Calculated properties

We ran LDA on MnCo<sub>3</sub>Ga<sub>4</sub> in P4/mmm and found that its density of states N(E) averaged over approximately E<sub>F</sub> ± 0.2 eV is 0.577 states/eV per atom, its spin polarization P close to the Fermi level is 0.67 % and its maximum atom-resolved spin moment is 2.416 Bohr magnetons.

When Ga<sub>2</sub>Si<sub>2</sub>O<sub>7</sub> in Fd-3m is calculated with MACE-MPA-0 (machine-learned potential), the formation energy from the elements is -2.30 eV per atom.

We ran r²SCAN on ordered Ga<sub>0.5</sub>Al<sub>0.5</sub>N in P3m1 ((10-10) plane strained biaxially by +1.2%) and found that its total energy per atom referenced to zero strain is 3.957 meV atom⁻¹ and its average in-plane stress (σ<sub>xx</sub> + σ<sub>yy</sub>)/2 (tensile > 0) is 4.918 GPa.

We ran rSCAN on ZrAuZn<sub>2</sub> in Fm-3m and found that its mean atomic volume is 16.5 Å^3/atom.

We ran HSE06 on HgHfF<sub>6</sub> in R-3 and found that its incompressibility is 13 GPa.

When RbH2I in Pmmn is calculated with r²SCAN, the hole conductivity effective mass (directional harmonic mean) is 1.524 m_0.

When SrAl2Se4 in I422 is calculated with PET-OMat-S+D3(BJ) (machine-learned potential) (remark: without LO-TO splitting), the highest Γ-point phonon frequency is 418 1/cm.

When Y<sub>5</sub>Mg in P-6m2 is calculated with HSEsol+SOC, the mean atomic volume is 31.5 Å^3/atom.

When ordered SiTe<sub>0.5</sub>S<sub>1.5</sub> in C2 is calculated with GGA-PBEsol, the m<sub>e</sub>* is 0.47 m_0.

When LaScIn<sub>2</sub>O<sub>6</sub> in R-3 (uniaxial strain ε = -0.8% along [11-20]) is calculated with r²SCAN, the computed minimum vertical band gap is 3.512 eV.

When SrMoO<sub>3</sub> in C2/m is calculated with HSE06 (remark: doubtful), the formation energy from the elements is -2.35 eV per atom. Experiment gives SrMoO3 (Pm-3m) a formation enthalpy of -1280 kJ/mol.

When Zn2Rh4HfMg in P4/mmm is calculated with MACE-MPA-0 (machine-learned potential), the G<sub>VRH</sub> is 70.10 GPa, the Young's modulus (Voigt–Reuss–Hill average) is 183.4 GPa, the C<sub>11</sub> is 269.3 GPa, the C<sub>12</sub> is 82.18 GPa, the C<sub>13</sub> is 128.8 GPa and the C<sub>33</sub> is 216.1 GPa.

When InZn5 in P4/mmm is calculated with HSE06, the formation energy from the elements is 0.08 eV per atom.

When Y<sub>2</sub>InP in R-3m is calculated with SevenNet-l3i5 (machine-learned potential), the min. optical phonon freq. at Γ (imag. as negative) is 92.67 1/cm.

When ordered LaAl<sub>0.5</sub>Ga<sub>0.5</sub>O<sub>3</sub> in R-3 is calculated with r2SCAN-L, the formation energy from the elements is -3.21 eV per atom.

When TiCuB in Cmcm (-2.25% biaxial strain in the (001) plane, other dimensions held) is calculated with r²SCAN, the average nearest-neighbour interatomic distance is 2.084 Å, the distance from boron to the closest atom in its first coordination shell is 1.748 Å and the d<sub>max</sub> from B to its first coordination shell is 1.748 Å.

We ran GGA-PBEsol on MgCd<sub>2</sub>STe<sub>2</sub> in Cm and found that its Debye temperature from elastic constants is 183.3 K.

When Zr<sub>2</sub>C in R-3m is calculated with GGA-PBEsol, the C<sub>13</sub> is 63.29 GPa, the C<sub>33</sub> is 207.1 GPa, the C<sub>44</sub> is 46.20 GPa, the isotropic Poisson ratio (VRH) is 0.262, the aggregate compressional wave velocity V<sub>P</sub> is 5.880 km s⁻¹ and the v<sub>t</sub> (polycrystal) is 3.337 km s⁻¹.

We ran r2SCAN+SOC on Ag<sub>2</sub>RbPS<sub>4</sub> in I-42m and found that its m<sub>e</sub>* is 0.26 m_0.

We ran mBEEF on ordered Ga<sub>0.6</sub>Al<sub>0.4</sub>N in I-4m2 and found that its mean atomic volume is 10.9 Å^3/atom.

When Ag2CdZrS4 in I-42m is calculated with PET-MAD-S 1.6+D3(BJ) (machine-learned potential) (remark: without LO-TO splitting), the highest Γ-point phonon frequency is 369 1/cm.

We ran r2SCAN+SOC on Mn3Sn in P4mm and found that its density of states N(E) averaged over approximately E<sub>F</sub> ± 0.4 eV is 0.641 states/eV per atom, its maximum atom-resolved spin moment is 3.365 Bohr magnetons and its largest magnitude of the atomic orbital moment μ<sub>L</sub> is 0.015 Bohr magnetons. Experiment gives Mn3Sn (phase not stated) an ordered moment of 3 μB (for Mn, approximate, non-collinear 120 degree order).

We ran r²SCAN on Au<sub>4</sub>In<sub>7</sub>Pd in P-43m and found that its formation energy from the elements is -0.26 eV per atom.

We ran SevenNet-l3i5+D3(BJ) (machine-learned potential) on Cs<sub>2</sub>MgH<sub>4</sub> in I4/mmm (uniaxial strain ε = -0.8% along [100]) and found that its total energy per atom referenced to zero strain is 0.150 meV atom⁻¹ and its longitudinal stress in uniaxial tension (+) or compression (−) is -0.315 GPa.

We ran GGA-PBEsol on ordered Al<sub>0.8</sub>Ga<sub>0.2</sub>N in R-3m and found that its mean atomic volume is 8.5 Å^3/atom.

We ran PET-OMat-S (machine-learned potential) on Fe<sub>6</sub>ZnSi in P4/mmm and found that its C<sub>44</sub> is 131.2 GPa, its isotropic Poisson ratio (VRH) is 0.333, its aggregate compressional wave velocity V<sub>P</sub> is 5.101 km s⁻¹, its v<sub>t</sub> (polycrystal) is 2.552 km s⁻¹ and its Debye temperature from elastic constants is 378.5 K.

When ZrNi<sub>2</sub>Ag<sub>3</sub> in P6/mmm is calculated with r2SCAN+rVV10, the density of states N(E) averaged over approximately E<sub>F</sub> ± 0.2 eV is 0.598 states/eV per atom.

We ran r²SCAN on YAuZnAl<sub>2</sub> in I4mm and found that its min. optical phonon freq. at Γ (imag. as negative) is 88.12 1/cm.

We ran MACE-MPA-0 (machine-learned potential) on Tl<sub>3</sub>NbO<sub>4</sub> in Imm2 (at 4 GPa) and found that its mean atomic volume is 20.3 Å^3/atom.

We ran MACE-MPA-0 (machine-learned potential) on BaCu2GeS4 in P3121 (+1.6% biaxial strain in the (0001) plane) and found that its mean atomic volume is 22.7 Å^3/atom. When unstrained BaCu2GeS4 (P31) is measured, the volume is 21.65 Å³/atom (diffraction).

We ran HSE06 on SrCaPb2TeSe2S in Pm and found that its highest Γ-point phonon frequency of the simulation cell is 201.0 1/cm and its enthalpy of mixing ΔH<sub>mix</sub> from the Pm end members SrCaPb<sub>2</sub>TeS<sub>3</sub> and SrCaPb<sub>2</sub>TeSe<sub>3</sub> is -11.99 meV atom⁻¹.

When zinc-blende MnN in F-43m is calculated with GGA-PBEsol, the incompressibility is 297 GPa. When MnN (I4/mmm) is measured, the bulk modulus is 173 GPa (powder, X-ray diffraction in a diamond anvil cell).